{"formula": "theta-CuGa2", "sg": "P4/mmm", "case": "Si substituting for Ga, 12.5% Si", "xc": "r²SCAN", "N(E) within ~0.4 eV of E_F [states/eV per atom]": 0.255}
{"formula": "(100) Cd2ZnSeTe2 surface", "sg": "Cmc21", "case": "19.8 Å thick film", "xc": "r²SCAN", "computed E_g [eV]": 1.68}
{"formula": "V2MnBr6", "sg": "C2/m", "xc": "SOGGA", "remark": "not the ground state", "magnetization M [μB/atom]": 1.22}
{"formula": "(100) YAgS2 surface", "sg": "P2/m", "case": "19.4 Å thick film", "xc": "HSE", "E_vac − E_CBM [eV]": 2.47}
{"formula": "(110) Ir5InAl4 surface", "sg": "P4/mmm", "case": "8.4 Å thick film", "xc": "GGA-PBEsol", "computed E_g [eV]": 0.00}
{"formula": "Sr2IrNiO6", "sg": "I4/m", "case": "(100) surface, 10.9 Å film", "xc": "r²SCAN+rVV10", "valence band maximum below the vacuum level [eV]": 5.03}
{"formula": "(0001) Sc4Pd2Ag surface", "sg": "R-3m", "case": "22.2 Å thick film", "xc": "HSE", "remark": "doubtful: it includes the strain energy of another functional's geometry", "surface energy γ [J/m^2]": 1.08}
{"formula": "(100) In2GaTe3 surface", "sg": "I4/mmm", "case": "4.3 Å thick film", "xc": "LDA", "remark": "doubtful: it includes the strain energy of another functional's geometry", "surface energy γ [J/m^2]": 0.39}
{"formula": "zircon scandium vanadate", "xc": "DD-RSH-CAM", "computed largest eigenvalue gap in the neighborhood of the Fermi level [eV]": 5.663, "computed ε(lowest unoccupied) − ε(highest occupied) [eV]": 5.663, "measured": "optical gap 3.49 eV (77 K, lowest band of the luminescence excitation spectrum)"}
{"formula": "Ba2Rh", "sg": "P42/mnm", "xc": "HSE", "N(E) within ~0.2 eV of E_F [states/eV per atom]": 0.871}
{"formula": "LiC2HO2", "sg": "P-1", "xc": "r²SCAN", "computed E_g (direct) [eV]": 3.679}
{"formula": "Sn3Ge4", "sg": "C2/m", "xc": "PET-MAD-S 1.6 (machine-learned potential)", "G_H [GPa]": 25.70, "Young's modulus (Voigt–Reuss–Hill average) [GPa]": 65.90, "VRH Poisson's ratio": 0.282, "Vickers hardness H_V from an empirical formula [GPa]": 3.880, "longitudinal acoustic velocity (polycrystalline average) [km/s]": 3.943, "polycrystalline shear wave velocity [km/s]": 2.172}
{"formula": "Rh3In", "sg": "P63/mmc", "xc": "SCAN+rVV10", "remark": "doubtful: it includes the strain energy of another functional's geometry", "formation energy per atom [eV atom⁻¹]": -0.16}
{"formula": "(11-20) YPd2ZnGa2 surface", "sg": "P-3m1", "case": "8.5 Å thick film", "xc": "r²SCAN", "remark": "doubtful", "N(E) within ~0.2 eV of E_F [states/eV per atom]": 0.443}
{"formula": "BaPdSb2", "sg": "P21/m", "case": "neutral Ba vacancy, 32-atom cell, from the pure elements", "xc": "r²SCAN+SOC", "remark": "doubtful: it includes the strain energy of another functional's geometry", "E_form [eV]": 3.93}
{"formula": "Ta5W4Pd", "sg": "P4/mmm", "case": "(110) surface, 9.1 Å film", "xc": "r²SCAN+SOC", "remark": "doubtful: it includes the strain energy of another functional's geometry", "surface energy γ [J/m^2]": 2.85}
{"formula": "(100) Ba3In2Ge2 surface", "sg": "Immm", "case": "11.2 Å thick film", "xc": "r²SCAN", "surface energy γ [J/m^2]": 0.74}
{"formula": "barium hexaboride", "sg": "Pm-3m", "case": "Cl on the B site, dopant: Cl, 4.17%", "xc": "GGA-PBEsol", "computed ε(lowest unoccupied) − ε(highest occupied) [eV]": 0.000}
{"formula": "Y3Sc2In2N7", "sg": "Imm2", "case": "neutral N vacancy (site 2 of 7), pure-element reservoirs, 28-atom supercell", "xc": "r²SCAN", "E_form [eV]": 2.71}
{"formula": "U4Ir4GaSn", "sg": "P4/m", "xc": "HISS", "magnetization M [μB/atom]": 0.82}
{"formula": "(110) Ti2TaMn surface", "sg": "P4/mmm", "case": "8.4 Å thick film", "xc": "r²SCAN", "surface energy γ [J/m^2]": 2.40}
{"formula": "(010) Mg2CdZnSe4 surface", "sg": "Cm", "case": "4.2 Å thick film", "xc": "GGA-PBEsol", "surface energy γ [J/m^2]": 0.35}
{"formula": "La8RhGe5", "sg": "I-4", "xc": "HSE", "N(E) within ~0.4 eV of E_F [states/eV per atom]": 0.361}
{"formula": "Hf4C3N", "case": "thin (110)-oriented layer, approximately 11 Å thick, {100} in cubic notation, with silicon replacing the outermost carbon", "xc": "r²SCAN", "work function Φ [eV]": 4.44}